Task: estimate the PBEsol result for TiTaNb5N7 (space group I4mm) ([001], [100] shear strain component = +3.6%).
Answer: density of states within about 0.4 eV of the Fermi level 0.447 states/eV per atom

Q: What does MACE-MPA-0 (machine-learned potential) give for HfTaNbC3 (space group P3m1)?
A: The elastic constant C44 is 229.1 GPa.

Task: estimate the PBE+U result for FeVO3F (space group Cmc21).
Answer: volume 11 Å³ per atom

Task: estimate the LDA (VWN) result for Hg2ClI (space group I4mm).
Answer: hole mass (harmonic mean over directions) 0.786 m_e

Task: estimate the PBE+D3(BJ) result for In2NP (space group P-6m2).
Answer: formation energy 0.7 eV per atom

Q: What does r2SCAN give for Ta2NbSi6 (space group C222) ((001)-plane biaxial strain: +3%)?
A: The volume is 15 Å³ per atom.

Q: What does PBEsol give for TaVO5 (space group I4mm)?
A: The formation energy is -2.4 eV per atom.

Task: estimate the PBE result for Sn2STe (space group P4/mmm).
Answer: volume 29 Å³ per atom

Task: estimate the r2SCAN result for MgTiO3 (space group C2/m) (remark: doubtful).
Answer: mean electron effective mass 5.48 electron masses

Q: What does PBEsol give for MnCoPtNi (space group Pmmm) (-1.5% biaxial strain in the (001) plane)?
A: The longest distance from Pt to its first shell of neighbours is 2.573 Å and the strain normal to the (001) plane is 1.441 %.

Task: estimate the HSE06 result for TiWO5 (space group I4mm).
Answer: computed smallest direct gap 1.993 eV

Task: estimate the LAK result for Pb2SnTi3O9 (space group P4/mmm).
Answer: hole mass (harmonic mean over directions) 0.526 m_e

Q: What does r2SCAN give for Sc2Cd3SnO8 (space group Cm) (+3% [001] uniaxial strain)?
A: The lattice constant a is 18.23 Å, the lattice constant b is 3.329 Å, the lattice constant c is 6.570 Å, the density is 5.673 g/cm³, the mean distance to the nearest neighbour is 2.086 Å and the shortest distance from O to its first shell of neighbours is 1.988 Å.

Task: estimate the PBEsol result for BeZn2S2Se (space group P3m1).
Answer: computed band gap 2.0 eV

Task: estimate the RPBE result for an ultrathin sheet of HfPtS4 (in-plane εxx = εyy = +1.5%).
Answer: ionization potential 6.3 eV

Task: estimate the rev-vdW-DF2 result for wurtzite AlN (space group P63mc).
Answer: bulk modulus 198 GPa
Experimentally, it has a bulk modulus of 211 GPa.